C3H15Cl3MnNO3P (P21): theory against experiment

Volume. In the lab it is 10.66 Å³/atom (290 K, diffraction). Calculations give 10.16 Å³/atom with r2SCAN+rVV10.